{"formula": "C6H4CoN4O2", "sg": "P212121", "xc": "r²SCAN+rVV10", "mean atomic volume [A^3/atom]": 10.7, "lab value": "volume 11.41 Å³/atom (293 K, diffraction)"}